| crystal | space group | system | theory | remark | result | experimental value |
|---|---|---|---|---|---|---|
| rhombohedral Ba2ScBiO6 | R-3, no. 148 | +2% biaxial strain in the (0001) plane | SevenNet-0 (machine-learned potential) | - | atomic volume 16 Å³ per atom | - |
| hexagonal CsCl (cesium chloride) | P63/mmc, no. 194 | - | HSE06 | without LO-TO splitting | top zone-centre optical mode 135 cm⁻¹ | CsCl (Pm-3m): highest zone-centre phonon 101 cm⁻¹ (film, far-infrared transmission) |
| orthorhombic Ti4Ru3Cu | Pmmm, no. 47 | - | WC | - | density of states N(E) averaged over approximately E_F ± 0.2 eV 0.631 states/eV per atom | - |
| orthorhombic LaNi4Ge | Cmmm, no. 65 | - | PBEsol | - | atomic volume 14 Å³ per atom | - |
| monoclinic LiSn2I5 | C2, no. 5 | +2% uniaxial strain along [100], other dimensions held | HSE06 | - | theoretical E_g (direct) 1.975 eV | - |
| Cs3Rb3H3BrCl2 | Cm | - | r2SCAN | - | crystal density 3.131 g/cm³; average distance from each atom to its closest neighbor 3.157 Å; a-axis length 8.033 Å; lattice constant b 13.90 Å; lattice parameter c 8.135 Å; β (conventional cell) 109.2 deg | - |
| In3Al2As3Sb2 | R3m | +3% biaxial strain in the (10-10) plane | PBEsol | - | minimum optical phonon frequency ω_min at the Γ point (imaginary modes negative) 28.95 cm⁻¹ | - |
| monoclinic AgBiO2 | P21/m, no. 11 | - | RS-DDH | - | theoretical E_g (direct) 3.201 eV | - |
| orthorhombic ordered Ga0.25Al0.25In0.5Sb0.25As0.75 | Pmm2, no. 25 | - | HSE06 | - | minimum optical phonon frequency ω_min at the Γ point (imaginary modes negative) 55.87 cm⁻¹ | - |
| cubic TiIr3 | Pm-3m, no. 221 | on the lattice of TiNi3 | PBEsol | - | density of states N(E) averaged over approximately E_F ± 0.2 eV 0.460 states/eV per atom; average v_F 6.782 10⁵ m/s; unscreened plasma energy averaged over polarisation directions 7.847 eV; (ρλ)_avg over directions 6.316 10⁻¹⁶ Ω m² | - |
| KAg2Cu3P2 | R-3m | - | PBEsol | - | E_f -0.1 eV/atom | - |
| orthorhombic HfPt | Pmma, no. 51 | - | PBEsol | - | density of states N(E) averaged over approximately E_F ± 0.2 eV 0.865 states/eV per atom; average v_F 4.380 10⁵ m/s | - |
| Cd4Bi6O13 | Amm2 | - | PBEsol | - | m_e* 0.33 m0 | - |
| BaMg2InGa | Fmm2 | - | MS0 | - | atomic volume 28 Å³ per atom | - |
| PdNiAs | P-62m | - | r2SCAN | - | density of states N(E) averaged over approximately E_F ± 0.4 eV 0.538 states/eV per atom; largest normal-mode wavenumber at the simulation cell's Brillouin-zone center 242.2 cm⁻¹ | - |
| cubic Ca3InN | Pm-3m, no. 221 | - | PBEsol | - | B_0 53 GPa | - |
| orthorhombic ordered Mg0.25Cd0.75F2 | Immm, no. 71 | - | PBEsol | - | largest normal-mode wavenumber at the simulation cell's Brillouin-zone center 472.5 cm⁻¹; mixing energy relative to MgF2 and CdF2 in the P42/mnm structure 15.75 meV/atom | - |
| rhombohedral CaBiSbTiO6 | R3, no. 146 | - | rev-vdW-DF2+U | - | atomic volume 14 Å³ per atom | - |
| tetragonal GaAl2BN4 | I-4, no. 82 | at 3 GPa | HSE06+BSE | - | refractive index at 589 nm including excitonic effects 2.264 | - |
| Ag10PtAu | Fmmm | - | BEEF-vdW | - | E_f 0.0 eV/atom | - |
| scheelite-type LuVO4 | I41/a | -1% biaxial strain in the (110) plane | PET-MAD-S 1.6 (machine-learned potential) | - | atomic volume 11 Å³ per atom | unstrained LuVO4 (I41/amd): volume 12.80 Å³/atom (298 K, diffraction) |
| orthorhombic YLa2Al2 | Cmmm, no. 65 | - | PET-MAD-S 1.6 (machine-learned potential) | doubtful: it relaxed to a cell whose proportions differ from the given one's by over 8% | atomic volume 29 Å³ per atom | - |
| hexagonal ordered Y2In0.5Al0.5 | P-6m2, no. 187 | on the lattice of Sc4InAl | PET-OMat-S (machine-learned potential) | - | minimum optical phonon frequency ω_min at the Γ point (imaginary modes negative) 54.42 cm⁻¹ | - |
| TaVIr6Al4 | I4/mmm | +1.2% uniaxial strain along [001] | SevenNet-0 (machine-learned potential) | - | energy difference ΔE with respect to the unstrained lattice 0.577 meV/atom; uniaxial stress σ (positive in tension) 1.132 GPa | - |
| rhombohedral ordered Sn0.4Ge0.2Si0.4 | R-3m, no. 166 | -0.8% biaxial strain in the (0001) plane | PBEsol | without LO-TO splitting | top zone-centre optical mode 403 cm⁻¹ | - |
| tetragonal LiAgIn2Se4 | I-4, no. 82 | - | r2SCAN | - | m_e* 0.16 m0 | - |
| rhombohedral Ga4AlBN6 | R3, no. 146 | - | r2SCAN+D4 | - | E_f -0.8 eV/atom | - |
| monoclinic Au2AsPO8 | C2, no. 5 | - | r2SCAN | - | atomic volume 15 Å³ per atom | - |
| rhombohedral AuPbAs | R3m, no. 160 | - | PBEsol | - | single-crystal elastic constant C44 4.64 GPa; Voigt-Reuss-Hill Poisson ratio ν_VRH 0.349 | - |
| rhombohedral In5N2PAs2 | R3m, no. 160 | +0.8% biaxial strain in the (0001) plane | PET-OMAD-S (machine-learned potential) | - | atomic volume 22 Å³ per atom | - |
| Ge2Sb2Se5 | R3m | - | r2SCANh+SOC | - | theoretical E_g (direct) 0.201 eV | - |
| cubic Ba4N3F | Pm-3m, no. 221 | - | r2SCAN | - | atomic volume 22 Å³ per atom | - |